Computed values

ordered W0.125Mo0.875N in No. 187, under uniaxial strain of -2% in the [1-100] direction by DFT (PBEsol) → volume 9.7 Å³/atom
ordered W0.25Mo0.75Te2 in No. 6, under uniaxial strain of -1% in the [010] direction by PBE+D3(BJ) → volume 24.3 Å³/atom
Sc5In2N7 in No. 71, Immm-ordered, unlike-pair fraction 48% by PET-MAD-S 1.6 (machine-learned potential) → volume 11.7 Å³/atom
W in No. 229, (001) biaxial strain, ε = -3% by PET-OMat-S (machine-learned potential) → volume 15.6 Å³/atom; vs experimental value: unstrained W (Im-3m): volume 15.85 Å³/atom (298 K, diffraction)